First-principles data

crystal & space group & case & lab value & method & remark & result \\
\hline
Hf1 Rh3 Ti2 & No. 123 & - & - & SevenNet-l3i5 (machine-learned potential) & - & B$_0$ 174 GPa \\
α-SrAl$_2$O$_4$ & - & - & formation enthalpy -2340.5 kJ/mol (298 K) & r2SCAN+D3(BJ) & - & formation enthalpy -3.35 eV per atom \\
As1 Ba1 Cl1 Sr1 & No. 160 & - & - & PBEsol & without LO-TO splitting & highest optical phonon frequency at Γ 158 1/cm \\
GaAlPSb & I212121 & - & - & r2SCAN+SOC & - & average volume per atom 24.5 Å³ per atom \\
H6 Lu1 Rh1 & No. 166 & - & - & r2SCAN & - & electron effective mass 0.50 m0 \\
N5 Nb3 Ta1 Ti1 & No. 156 & - & - & PET-OMat-S (machine-learned potential) & - & elastic modulus C$_{44}$ 178.9 GPa; Poisson's ratio (Hill) 0.228; longitudinal acoustic velocity (polycrystalline average) 8.069 km s⁻¹; shear sound speed (polycrystalline) 4.791 km s⁻¹; Debye temperature (elastic) 713.8 K \\
Ag3 P2 Pt3 Y2 & No. 42 & - & - & r2SCAN+SOC & - & formation enthalpy -0.66 eV per atom \\
B2 MnPd & No. 221 & -1% biaxial strain in the (110) plane & - & r2SCAN & not the ground state; without LO-TO splitting & highest optical phonon frequency at Γ 218 1/cm \\
Al5 Co4 Ta1 & No. 123 & - & - & PBEsol & - & B$_0$ 186 GPa \\
Sn3Pb2SeTe4 & C2/m & - & - & PBEsol & doubtful: differences from other cells or methods may come from unequal k-meshes, smearings or other settings & largest normal-mode wavenumber at the simulation cell's Brillouin-zone center 120.5 1/cm \\
Ag1 Al1 O2 & No. 33 & +1.2% shear strain between [001] and [010] & unstrained Ag1 Al1 O2 (Pna21): band gap 2.83 eV & PBEsol & - & theoretical band gap 0.75 eV \\
hexagonal La$_2$O$_3$ & No. 164 & +0.75% uniaxial strain along [1-100] & unstrained La2O3 (P-3m1): band gap 6.0 eV (indirect, approximate) & r2SCAN & - & theoretical band gap 4.20 eV \\